* CaAu2 in Imma, #74: PET-OMat-S (machine-learned potential) (remark: without LO-TO splitting) highest zone-center phonon frequency 177 cm⁻¹
* ZnAl2Se4 in P-42m, #111, [110] axis strained uniaxially by -0.75%: HSE06 volume 23.9 Å³ per atom [measured: unstrained ZnAl2Se4 (I-4): volume 23.58 Å³/atom (diffraction)]
* ScPt2Zn in P4/mmm: r²SCAN lattice constant a 3.327 Å, lattice constant c 5.745 Å, density 13.07 g/cm³, mean distance to the nearest neighbour 2.740 Å
* BaCaIr2Ge6 in Amm2, #38, at a pressure of 6 GPa: r²SCAN (remark: without LO-TO splitting) highest zone-center phonon frequency 269 cm⁻¹
* CO in Pnma: PBEsol+D4 (remark: doubtful: it relaxed to a cell whose proportions differ from the given one's by over 8%; without LO-TO splitting) highest zone-center phonon frequency 2142 cm⁻¹ [measured: CO (P213): highest zone-centre phonon 2139 cm⁻¹ (Raman scattering)]
* Y3Sc2AlN6 in Cmmm, #65: PET-OMAD-S (machine-learned potential) volume 12.6 Å³ per atom
* Na2HgTe2 in I4/mmm: HSE06 theoretical smallest direct gap 2.064 eV, median energy of the optical transitions 5.180 eV
* PbZn3Te2Se2 in Cmm2: DD-r²SCANH theoretical band gap 1.56 eV